Benchmark for C10H8ClN3 (P-1)

Volume. Calculations give 10.08 Å³/atom with rVV10, 10.06 Å³/atom with r2SCAN+D3(BJ), 9.25 Å³/atom with LDA, 10.27 Å³/atom with HSE06+D3(BJ) and 9.771 Å³/atom with SevenNet-l3i5+D3(BJ) (machine-learned potential). In the lab it is 10.36 Å³/atom (100 K, diffraction).